Calculated properties

cubic CaLaPdGa (F-43m, cubic) / PET-OMat-S (machine-learned potential) / longitudinal speed of sound in a polycrystal: 3.414 km/s / transverse speed of sound in a polycrystal: 1.464 km/s / elastic Debye temperature: 169.0 K
orthorhombic ZnBiP (I2₁2₁2₁, orthorhombic) / MACE-MPA-0 (machine-learned potential) / volume: 24.9 Å³ per atom
rhombohedral PtCoO₂ (R-3m, rhombohedral) / optB88-vdW / mean Fermi velocity: 5.342 10⁵ m/s
monoclinic HfTiGe₂O₈ (Cm, monoclinic) / PBEsol (remark: without LO-TO splitting) / highest zone-center phonon frequency: 815 cm⁻¹
rhombohedral ScIn₃GaN₅ (R3m, rhombohedral), (0001) in-plane biaxial strain of -2.25% / PET-MAD-S 1.6+D3(BJ) (machine-learned potential) / lowest optical phonon at the zone centre (negative if imaginary): 47.73 cm⁻¹
hexagonal NbB₄ (P6₃/mmc, hexagonal) / r2SCAN / formation energy: -0.23 eV per atom
rhombohedral MgPb₂Sn₂Se₅ (R3m, rhombohedral), using the MgCd₂Sn₂Se₅ cell parameters / r2SCAN (remark: without LO-TO splitting) / highest zone-center phonon frequency: 258 cm⁻¹
Pb4SnTe5 (Immm) / r2SCAN0+SOC / calculated smallest direct gap: 0.605 eV [experiment: Pb0.8Sn0.2Te (alloy, Fm-3m): band gap 0.21 eV (300 K, p-type, near-surface region, from extrapolation of capacitance curve, electrolyte capacitance-voltage)]
orthorhombic CdZn₂S₂Se (C222, orthorhombic), (001) in-plane biaxial strain of +0.5% / HSE06 (remark: without LO-TO splitting) / highest zone-center phonon frequency: 315 cm⁻¹
GaBiS2 (P2/c) / r2SCAN / volume: 22.7 Å³ per atom
hexagonal BaSnTeO₆ (P-6c2, hexagonal), using the BaGeTeO₆ cell parameters / DD-r2SCANH / calculated band gap: 6.93 eV
cubic Zr₄BN₃ (Pm-3m, cubic) / LDA / volume: 12.0 Å³ per atom
monoclinic Rb₂TeBr₄I₂ (C2/m, monoclinic), using the K₂TeBr₄I₂ cell parameters / r2SCAN / static dielectric constant: 8.0
half-Heusler ZrCoAs, (001) in-plane biaxial strain of -1.2% / PBEsol / energy relative to the unstrained cell: 5.006 meV/atom / mean in-plane stress, positive in tension: -4.181 GPa
CrFe2Pd2 (I4/mmm), at 1.5 GPa / PBEsol+DMFT / largest lasting moment of a d shell in the paramagnet: 2.371 μB / largest instantaneous moment of a d shell: 3.051 μB
wurtzite BAs, 4 GPa / PBEsol / volume: 13.3 Å³ per atom [experiment: BAs (F-43m) at ambient pressure: volume 13.63 Å³/atom (diffraction)]
rhombohedral Al₄PAs₂Sb (R3m, rhombohedral) / LDA / mean electron effective mass: 0.33 electron masses
rhombohedral Al₂B₅N₆P (R3m, rhombohedral), (0001) in-plane biaxial strain of +1.5% / GFN1-xTB (tight binding) / density of states within about 0.4 eV of the Fermi level: 0.049 states/eV per atom / energy relative to the unstrained cell: 4.434 meV/atom / mean in-plane stress, positive in tension: 5.486 GPa
D019 Ti₃Sn / CHGNet 0.3.0 (machine-learned potential) (remark: without LO-TO splitting) / highest zone-center phonon frequency: 216 cm⁻¹
Fe5Ir (C2/m) / r2SCAN / net magnetic moment: 2.43 μB per atom
tetragonal CoIrAg (I4mm, tetragonal), using the CoNiAg cell parameters / TPSS / density of states within about 0.2 eV of the Fermi level: 1.108 states/eV per atom / mean Fermi velocity: 2.920 10⁵ m/s / spin polarisation near the Fermi level: -4.32 % / largest spin moment on one atom: 1.370 μB
hexagonal RbAlPH (P6₃mc, hexagonal), (0001) in-plane biaxial strain of +3% / PBEsol / calculated band gap: 1.96 eV
cubic KSrAs (F-43m, cubic) / RS-DDH / calculated smallest direct gap: 2.314 eV
tetragonal HfTiN₂O (I4mm, tetragonal), biaxially strained by +1.6% in the (110) plane, cell otherwise fixed / PBEsol (remark: doubtful) / mean electronic relative permittivity: 7.378 / long-wavelength refractive index (mean over directions): 2.716